Computed values

Crystal & Space group & Case & lab value & Theory & Remark & Result \\
\hline
Ag2CuSn & Pm & +2.4% biaxial strain in the (001) plane & - & r²SCAN & - & DOS near E_F (about ±0.2 eV) 0.274 states/eV per atom; average in-plane stress (tensile positive) 2.012 GPa \\
monoclinic PtPdNi2Si4 & Pm & -1% biaxial strain in the (010) plane & - & GGA-PBEsol & - & DOS near E_F (about ±0.2 eV) 0.313 states/eV per atom; elastic strain energy 1.521 meV atom⁻¹; average in-plane stress (tensile positive) -1.728 GPa \\
beta-tin Ge & I41/amd & - & Ge (diamond cubic, Fd-3m): highest zone-centre phonon 300.5 cm⁻¹ (300 K, micro-Raman spectroscopy) & PET-MAD-S 1.6 (machine-learned potential) & without LO-TO splitting & highest optical phonon frequency at Γ 151 cm⁻¹ \\
LiAg3 & Pm-3m & - & - & r²SCAN & - & theoretical E_gap 0.0 eV \\
monoclinic SnMoTe4 & P2/m & - & - & rev-vdW-DF2 & - & V/N 29 Å3/atom \\
Sc2InGa2N5 & Immm & - & - & r²SCAN & - & mass per unit volume 6.251 g cm⁻³; average nearest-neighbor distance ⟨d_NN⟩ 2.168 Å; lattice parameter a 3.147 Å; lattice parameter b 4.490 Å; lattice constant c 15.57 Å; avg. NN distance at the Ga site (6 neighbors) 2.209 Å \\
monoclinic ZnV2O6 & C2 & +0.75% biaxial strain in the (001) plane & - & GGA-PBEsol & - & elastic strain energy 0.390 meV atom⁻¹; average in-plane stress (tensile positive) 0.601 GPa \\
orthorhombic InGaAlSb3 & Imm2 & - & - & PW91 & - & V/N 33 Å3/atom \\
Ge3Si & Cm & - & - & GGA-PBE & - & V/N 23 Å3/atom \\
orthorhombic YCrO3 & Pnma & no spin & - & LAK & - & theoretical E_gap 0.0 eV \\
orthorhombic Nb2O5 & Pmmn & +2.25% biaxial strain in the (010) plane & - & SevenNet-0+D3(BJ) (machine-learned potential) & - & elastic strain energy 8.296 meV atom⁻¹; average in-plane stress (tensile positive) 3.845 GPa \\
AlNbO4 & P-4m2 & - & - & HSEsol & - & theoretical E_gap 3.4 eV \\
orthorhombic LiNb2O5 & Cmmm & - & - & r²SCAN & - & ΔE_f -2.6 eV per atom \\
cubic TiAu & Pm-3m & on the lattice of TiZn & TiAu (Pmma): ordered moment 0.15 μB (for Ti, at 2 K, by neutron diffraction, on a polycrystal) & GGA-PBE & - & DOS near E_F (about ±0.2 eV) 1.297 states/eV per atom; mean magnitude of the group velocity on the Fermi surface 2.873 10⁵ m/s; spin polarization near the Fermi level 24.98 %; elastic stiffness coefficient c12 221.4 GPa; elastic stiffness coefficient c44 84.30 GPa; maximum atom-resolved spin moment 0.582 μ_B \\
corundum V2O3 & R-3c & - & - & GGA-PBE & doubtful & DOS near E_F (about ±0.2 eV) 0.271 states/eV per atom; spin polarization near the Fermi level 30.15 % \\
CdHgS2 & P3m1 & +2.4% biaxial strain in the (10-10) plane & - & PET-MAD-S 1.6 (machine-learned potential) & - & lowest ω_opt(Γ) (< 0 if imaginary) 32.50 cm⁻¹ \\
orthorhombic Hf2SnGeO8 & Cmmm & +0.75% biaxial strain in the (010) plane & - & PET-MAD-S 1.6 (machine-learned potential) & - & elastic strain energy 2.527 meV atom⁻¹; average in-plane stress (tensile positive) 4.580 GPa \\
SiO2 & I4/mmm & - & SiO2 (P3221): volume 12.56 Å³/atom (298 K, diffraction) & non-SCC DFTB (tight binding) & - & V/N 17 Å3/atom \\
SnSi9 & I-4 & - & - & GGA-PBEsol & without LO-TO splitting & highest optical phonon frequency at Γ 497 cm⁻¹ \\
tetragonal ScAlN2 & P4/mmm & -2% uniaxial strain along [100] & - & GW (G₀W₀@PBE) & - & theoretical E_gap 1.6 eV \\
hexagonal Pd6GeSi2 & P-62m & +1.5% uniaxial strain along [11-20] & - & SevenNet-0 (machine-learned potential) & doubtful: it relaxed to a cell whose proportions differ from the given one's by over 8% & elastic strain energy 0.400 meV atom⁻¹; axial stress under uniaxial loading (tensile positive) 0.552 GPa \\
rhombohedral NaZrS2 & R3m & - & - & LDA & - & lowest ω_opt(Γ) (< 0 if imaginary) 142.1 cm⁻¹ \\
hexagonal In & P6/mmm & - & In (face-centred tetragonal, I4/mmm): density 7.31 g/cm³ (293 K) & GGA-PBEsol & - & mass per unit volume 7.232 g cm⁻³; average nearest-neighbor distance ⟨d_NN⟩ 3.050 Å; lattice parameter a 3.159 Å; lattice constant c 3.050 Å; avg. NN distance at the In site (6 neighbors) 3.123 Å \\
rhombohedral Cs4AsF & R-3m & - & - & GGA-PBEsol & - & theoretical E_gap 0.4 eV \\
orthorhombic Sn2GeSiO8 & Cmm2 & +1.5% biaxial strain in the (010) plane & - & HSE03 & - & theoretical E_gap 2.4 eV \\
cubic SrSnO3 & - & at 4 GPa & - & GGA-PBEsol & - & m_e* 0.21 mₑ \\
cubic SnZn3Hf4O12 & Im-3 & - & - & PBEsol+U & - & theoretical lowest direct bandgap 3.717 eV \\
monoclinic SnPtS4 & P2/m & at 4 GPa & - & PET-OMat-S+D3(BJ) (machine-learned potential) & - & lowest ω_opt(Γ) (< 0 if imaginary) 104.3 cm⁻¹ \\
rhombohedral Sb & - & +2.4% biaxial strain in the (0001) plane & - & LDA & doubtful: the k-mesh, or the interpolation on it, may be too coarse & DOS near E_F (about ±0.2 eV) 0.090 states/eV per atom \\
Mg14WGa & Amm2 & - & - & r²SCAN & - & DOS near E_F (about ±0.4 eV) 0.509 states/eV per atom \\
WMoC & Pnc2 & +3% uniaxial strain along [100] & - & r²SCAN & - & lattice parameter a 5.373 Å; lattice parameter b 4.671 Å; lattice constant c 6.040 Å; mass per unit volume 12.79 g cm⁻³; average nearest-neighbor distance ⟨d_NN⟩ 2.106 Å; minimum first-shell distance around W 2.105 Å \\
Mg3Cd2O5 & I4/mmm & +2.4% biaxial strain in the (100) plane & - & vdW-DF-cx & - & V/N 12 Å3/atom \\